DFT results

PBE0@PBE predicts that P-gold monobromide has a calculated bandgap of 3.2 eV.
CHGNet 0.3.0 (machine-learned potential) gives Nb3WO8 [Cmmm] ((100) biaxial strain, ε = +0.75%) (remark: doubtful: it relaxed to a cell whose proportions differ from the given one's by over 8%) an atomic volume of 13 Å³ per atom.
DFT (PBEsol) gives HfSi5N8 [Pm] an atomic volume of 11 Å³ per atom.
DFT (PBEsol) gives Al8P3As5 [Amm2] (remark: without LO-TO splitting) a highest Γ-point phonon frequency of 421 1/cm.
r2SCAN meta-GGA gives NbReS2Se2 [P-6m2] (remark: doubtful: it includes the strain energy of another functional's geometry) a heat of formation of -0.6 eV atom⁻¹.
DFT (PBE) predicts that Ta3TiC4 [Pm-3m] (remark: doubtful: it includes the strain energy of another functional's geometry) has a heat of formation of -0.8 eV atom⁻¹.
r2SCAN meta-GGA predicts that TaNbV2O10 [Pm] ((100) biaxial strain, ε = +1.2%) (remark: doubtful: two programs disagree under PBEsol) has a shortest V–neighbor distance in the first coordination shell of 1.589 Å.
PBE+D3(BJ) predicts that indium monotelluride (InTe) [P6_3/mmc] has a lowest q = 0 optical phonon frequency ν_opt (minus sign if imaginary) of 12.83 1/cm.
DFT (PBE) predicts that PtPd2NiGe4 [Pm] (+0.5% biaxial strain in the (001) plane) has an atomic volume of 16 Å³ per atom.
DFT (PBEsol) predicts that Zr2Nb3C2N3 [Cm] has a lattice parameter along the a axis of 10.50 Å, a cell length b of 3.197 Å, a unit cell dimension c of 7.744 Å, a ρ of 7.743 g cm⁻³, a mean nearest-neighbour distance of 2.199 Å and an angle β between the conventional lattice vectors a and c of 119.5 deg.
DFT (PBE) predicts that Cr3C2N [P-62m] ((0001) biaxial strain, ε = -1.6%) (remark: doubtful) has an atomic volume of 8 Å³ per atom.
SevenNet-0+D3(BJ) (machine-learned potential) gives Sn2SSe3 [P3m1] (at a pressure of 1.5 GPa) an atomic volume of 23 Å³ per atom.
DFT (PBE) predicts that TaMo4 [Fmmm] has a density of states within about 0.2 eV of the Fermi energy of 0.544 states/eV per atom.
DFT (PBEsol) predicts that Nb2SnO6 [P-3m1] has a calculated minimum vertical band gap of 1.255 eV.
WC predicts that WMo2GeSi5 [Cm] has a calculated bandgap of 0.0 eV.
DFT (PBEsol) gives InC [P63/mmc] an atomic volume of 16 Å³ per atom.
DFT (PBEsol) gives Ta2O5 [Pmmn] (-0.5% biaxial strain in the (100) plane) an atomic volume of 14 Å³ per atom. Experiment gives unstrained Ta2O5 (Pmmm) a volume of 12.73 Å³/atom (diffraction).
DFT (PBE) gives ZrNi7Si8 [Cmmm] a density of states within about 0.4 eV of the Fermi energy of 0.442 states/eV per atom.
PET-OMat-S (machine-learned potential) gives TaSiC2 [P3m1] a bulk modulus B of 194 GPa.
DFT (PBE) predicts that Y2Sc3N5 [C2/m] ((001) biaxial strain, ε = +1.5%) has a lattice parameter along the a axis of 11.13 Å, a cell length b of 3.347 Å, a unit cell dimension c of 8.084 Å, a ρ of 4.873 g cm⁻³, a mean nearest-neighbour distance of 2.281 Å and a shortest Sc–neighbor distance in the first coordination shell of 2.251 Å.
DFT (PBEsol) gives Al3PAs2 [P3m1] ((0001) biaxial strain, ε = +1%) an E(ε) − E(0) of 2.200 meV per atom and an average of the two in-plane principal stresses (tension taken as positive) of 1.623 GPa.
DFT (PBEsol) predicts that K2TaNbO6 [Fm-3m] (remark: doubtful) has a directionally averaged hole effective mass (harmonic mean) of 1.448 m0.
DFT (PBE) gives EuCaMn4P4 [P2/m] ((001) biaxial strain, ε = +1.6%) (remark: doubtful) a density of states within about 0.2 eV of the Fermi energy of 0.736 states/eV per atom and a spin polarization near the Fermi level of 19.51 %.
DFT (PBE) gives InAlSb2 [R3m] a single-crystal elastic constant C33 of 82.99 GPa, a single-crystal elastic constant C44 of 20.99 GPa, an isotropic Poisson ratio (VRH) of 0.264, a calculated Vickers hardness (empirical relation) of 3.561 GPa, a longitudinal sound velocity vl (polycrystalline) of 3.904 km/s and a transverse elastic wave velocity in the polycrystal of 2.212 km/s.